First-principles data

According to r2SCAN, Rb2SeCl4 [P4/mmm, No. 123] has a formation energy of -1.46 eV per atom.
According to r2SCAN+U, weberite Na2NiCrF7 has a bulk modulus of 68 GPa.
According to HSE06, CsCdAuS2 [Cmme, No. 67] has a theoretical least direct gap of 3.42 eV and a theoretical band gap with spin-orbit coupling of 3.05 eV. Experimentally, CsCdAuS2 (phase not stated) has a band gap of 3.0 eV.
According to PBEsol, Sc16Cu32Ga15As [Im-3m] has a net magnetic moment of 0.00 μB per atom.
At the a search for surface states (r2SCAN+rVV10) level, AlSb [F-43m] (face: (1 1 0), atoms: as cut) shows a theoretical part of the gap that surface states fill of 0.82 eV, a theoretical reach of filled surface states into the gap of 0.10 eV and a theoretical reach of empty surface states into the gap of 0.72 eV.
According to r2SCAN, a neutral In vacancy in NaCl-type InSe has a change of the net moment by a vacancy of 0.00 μB.
According to r2SCAN, ZrNi15Sb4 [P4/mmm, No. 123] has a density of 9.59 g/cm³, an energy above competing phases of 49 meV/atom, a cohesive energy of 4.44 eV/atom and a states at Fermi level of 0.76 per eV per atom.
According to r2SCAN, Ni5GeAs [P63cm] has a volume of 11.6 Å³ per atom.
According to rev-vdW-DF2, interstitial H in beta-Ga2Se3 [Cc] (remark: in a cell of 10 atoms, may include the filling of a band) has a binding energy of one added H atom of -1.08 eV.
According to r2SCAN, Ti3Rh2Cd3 [P-62m] has a volume of 17.2 Å³ per atom.
At the r2SCAN level, the Nb2Sn (0 0 1) surface [I4/mmm, No. 139] shows a surface energy of 1.88 J/m².
At the HSE06 level, K2Na2Gd4Nb2O13 [C2/c] shows a theoretical least direct gap of 5.49 eV and a theoretical band gap with spin-orbit coupling of 5.47 eV.
At the r2SCAN+rVV10 level, Y3ZrO [Pm-3m] shows a net magnetic moment of 0.00 μB per atom.
According to r2SCAN+U, the hexagonal FeInO3 (0001) surface (remark: may be polar) has a surface energy of 1.52 J/m².
According to r2SCAN, the Ba15SrCu32O32 (1 0 0) surface [I-4m2, No. 119] has a surface energy of 0.69 J/m².
At the r2SCAN+rVV10 level, zinc-blende GaAs [F-43m] shows a surface energy of the lowest termination of (001) of 1.108 J/m².
At the r2SCAN+rVV10 level, the LaPt3As (1 0 0) surface [P4/nmm, No. 129] shows a surface energy of 1.39 J/m².
According to r2SCAN+U, Na2MnGeO4 [Pc, No. 7] has a theoretical least direct gap of 2.40 eV and a theoretical band gap with spin-orbit coupling of 2.40 eV.
At the r2SCAN+rVV10 level, TiSb3C8N8H20F24 [P1, No. 1] shows a shear modulus of 9 GPa and a Young's modulus of 22 GPa.
According to HSE06+D3, Li2InAlTe4 [I-4, No. 82] has a theoretical least direct gap of 2.88 eV, a theoretical band gap with spin-orbit coupling of 2.28 eV, a density of 4.71 g/cm³ and an energy above competing phases of -1 meV/atom.
According to HSE06, Li2CdSiS4 [Pmn2_1, No. 31] has a theoretical least direct gap of 3.90 eV and a theoretical band gap with spin-orbit coupling of 3.87 eV. As measured, Li2CdSiS4 (Pmn21) has a band gap of 3.76 eV.
According to r2SCAN+rVV10, Ba3Ti3O8 [C2/m] (remark: the magnetic order is undecided) has a largest atomic moment of 0.39 μB, a magnetisation of 0.12 T, a size of the spin polarisation at Fermi level of 89 % and a lead of parallel spins over the best other order of 2 meV per magnetic atom.
At the r2SCAN+D4 level, tsumoite (BiTe) shows a formation energy of -0.23 eV per atom. In the lab, it shows a formation enthalpy of -34 kJ/mol (298 K, EMF of concentration cells).
At the r2SCAN level, BaZr2F10 [C2/c] shows a net magnetic moment of 0.00 μB per atom.